compound & symmetry & system & functional & remark & result & expt. \\
\hline
Zr$_{5}$Ir$_{3}$(0001) slab & P6$_{3}$/mcm, hexagonal & - & r2SCAN meta-GGA & - & surface energy 1.70 J/m2 & - \\
BaAg$_{3}$Te$_{3}$ & P6$_{3}$/m, hexagonal & - & r²SCAN+rVV10 & - & net moment 0.00 μB/atom & - \\
Mg$_{7}$CdTa$_{16}$O$_{48}$ & Fmmm, orthorhombic & - & HSE06 hybrid DFT & - & density 7.90 g/cm³; energy above competing phases 9 meV/atom & - \\
Pd7In & I4/mmm & interstitial Co & r2SCAN meta-GGA & - & binding energy of one added Co atom -2.42 eV; volume that one added Co atom takes up 22.3 Å³; change of the cell's net moment with one Co atom added 7.64 μB & - \\
YHgCd$_{2}$(110) slab & Cmcm, orthorhombic & - & r2SCAN meta-GGA & - & adsorption energy of whole H2 in r2SCAN -0.23 eV & - \\
PbMgI$_{4}$(100) slab & P2/m, monoclinic & - & r²SCAN+rVV10 & - & semilocal electron affinity 3.14 eV; semilocal ionisation energy 6.03 eV & - \\
Ag$_{2}$ZnSiTe$_{4}$ & I$\bar{4}$, tetragonal & - & r2SCAN meta-GGA & - & density 5.69 g/cm³; energy above competing phases -7 meV/atom; cohesive energy 2.85 eV/atom & - \\
Pd$_{3}$Pt$_{4}$ & P6$_{3}$/m, hexagonal & - & r2SCAN meta-GGA & - & energy of formation 0.03 eV/atom & - \\
Ti2VO5 & C2/c & (11-2) surface & r²SCAN+U+rVV10 & - & surface energy 1.60 J/m2 & - \\
La$_{2}$Pd$_{5}$Cu$_{5}$(103) slab & Pmmm, orthorhombic & - & r2SCAN meta-GGA & - & surface energy 1.50 J/m2 & - \\
TiTa6W5 & Immm & - & r2SCAN meta-GGA & - & volume 16.9 Å³/atom & - \\
tristrontium aluminate & I4/mmm, tetragonal & - & the study of doping limits (r²SCAN+rVV10, against HSE06's band edges) & - & n-type doping limit below the conduction-band bottom 0.48 eV & - \\
Hg7Cd8AuTe8Se8 & P1 & - & r²SCAN+rVV10 & - & energy of formation -0.38 eV/atom & - \\
HgIn$_{2}$Se$_{3}$ & R3m, rhombohedral & neutral selenium monovacancy, Se-rich & r²SCAN+rVV10 & - & defect formation energy 0.04 eV & - \\
Co$_{2}$(HPO$_{2}$S)(HPO$_{3}$)·2H$_{2}$O & Pca2$_{1}$, orthorhombic & - & r²SCAN+rVV10 & - & barrier to sliding 13.18 meV/Å²; barrier to sliding, at the harder gap if there are two 13.18 meV/Å² & - \\
Ni$_{2}$VTe$_{3}$ & P2$_{1}$/m, monoclinic & - & r2SCAN meta-GGA & - & net moment 0.00 μB/atom & - \\
bytízite (Cu$_{3}$SbSe$_{3}$) & - & (210) slab & r2SCAN meta-GGA & - & surface energy 0.22 J/m2 & - \\
CaBi$_{2}$(131) slab & Cmcm, orthorhombic & - & r²SCAN+rVV10 & - & surface energy 0.60 J/m2 & - \\
Al4SiC4 & Pnma & - & HSE06 with spin-orbit coupling where it matters, over all directions & - & mean electron mass 0.35 m_e & - \\
Ba2TiO4 & P21/c & - & HSE06 hybrid DFT & - & calculated band gap 5.78 eV & - \\
MgZnO$_{2}$ & R$\bar{3}$m, rhombohedral & - & HSE06 hybrid DFT & - & calculated band gap 4.46 eV & MgZnO2 (alloy, P63mc): band gap = 4.5 eV (film) \\
Ti$_{3}$Re$_{2}$Sn(001) slab & P4/mmm, tetragonal & - & r2SCAN meta-GGA & - & surface energy 1.36 J/m2 & - \\
AgCuHgSnTe4 & I-4 & (001) surface & the study of adsorption in HSE06 (starting from r²SCAN+rVV10's structures) & on one of two sides that nearly tie & adsorption energy of O by HSE06 1.79 eV; adsorption energy of O less that of S by HSE06 1.298 eV & - \\
CdGa$_{2}$Se$_{2}$S$_{2}$(10$\bar{1}$) slab & C2, monoclinic & - & r2SCAN meta-GGA & - & surface energy 0.54 J/m2 & - \\
Mg$_{3}$HgS$_{4}$ & P$\bar{4}$3m, cubic & - & r²SCAN+rVV10 & - & calculated band gap 2.40 eV & - \\
Ruddlesden-Popper Ba2ZrO4 & I4/mmm & neutral O vacancy & r2SCAN meta-GGA & - & change of the net moment by a vacancy 0.00 μB & - \\
Ba2WO5 & Pnma & - & r2SCAN meta-GGA & - & depth of the self-trapped hole's level 2.33 eV; hole self-trapping energy 0.966 eV & - \\
Zn$_{16}$TiSi$_{7}$O$_{32}$ & I$\bar{4}$, tetragonal & - & r²SCANh & - & density 4.69 g/cm³; energy above competing phases 24 meV/atom & - \\
Zr2RuAl3 & P63/mmc & no spin & r2SCAN meta-GGA & - & volume 17.1 Å³/atom & - \\
normal spinel magnesium orthostannate & Fd$\bar{3}$m, cubic & - & r²SCAN+U & - & energy of formation -2.56 eV/atom & - \\
Nd2Si2O7 & P21/c & - & HSE06 hybrid DFT & 4f levels left out & calculated band gap 6.37 eV & - \\
Fe$_{5}$Zn$_{3}$(110) slab & Cmmm, orthorhombic & - & r2SCAN meta-GGA & - & surface energy 1.94 J/m2 & - \\